r²SCAN run on Ba3NSn in P6_3/mmc finished: lattice constant a = 7.703 angstrom, c = 6.713 angstrom
rVV10 run on Np3Se4 in I-43d finished: average DOS within approximately ±0.4 eV of the Fermi level = 1.666 states/eV per atom, spin polarisation in the vicinity of the Fermi level = 96.88 %, largest local spin magnetic moment μ_spin = 3.891 μ_B
PBEsol run on Fe3Co3NiPt in C2/m finished: mean Ni–neighbor distance (12 nearest neighbors) = 2.530 angstrom, mean Pt–neighbor distance (12 nearest neighbors) = 2.530 angstrom
PBEsol run on AsP2Pd3Sr2 in Immm, neutral palladium vacancy defect (site 2 of 4), 32-atom supercell finished: average DOS within approximately ±0.4 eV of the Fermi level = 0.350 states/eV per atom
PBEsol run on TiTa2Mo6 in P-31m, (10-10) surface, 13.3 Å film finished: work function Φ = 4.64 eV
PBEsol+DMFT run on NbPtGe in P-6m2, (11-20) surface, 6.5 Å film finished: calculated bandgap energy = 0.00 eV [measured: bulk NbPtGe (Pnma): band gap 0 eV (metallic, no gap)]
rigid-ion Morse (force field) run on Ba3GeO9Si2 in R-3m finished: polycrystalline shear modulus in the Voigt-Reuss-Hill approximation = 59.28 GPa, Young's modulus (Voigt–Reuss–Hill average) = 155.5 GPa, C11 = 222.7 GPa, C12 = 107.1 GPa, C13 = 51.96 GPa, C33 = 386.1 GPa
PBEsol run on Sc3Ga in Pm-3m finished: heat of formation = -0.34 eV atom⁻¹
PBEsol run on Cs2H6Pd in Fm-3m finished: atomic volume = 19.4 A^3/atom
WC run on CoGa2 in I4/mmm, (1 0 0) surface, 4.0 Å thick (remark: doubtful) finished: average DOS within approximately ±0.2 eV of the Fermi level = 0.730 states/eV per atom
r²SCAN run on C5NTa6 in Amm2 finished: D_calc = 13.31 g/cm3, average nearest-neighbor distance = 2.133 angstrom, lattice constant a = 5.945 angstrom, b-axis length = 9.011 angstrom, c = 5.401 angstrom, mean N–neighbor distance (5 nearest neighbors) = 2.169 angstrom
HSE06 run on ordered Mg2.5Zn0.5N2 in Pmmn, nitrogen-site sulfur (6-fold site), on 1 of 16 sublattice sites (remark: doubtful: it includes the strain energy of another functional's geometry) finished: substitution energy E_sub = 0.41 eV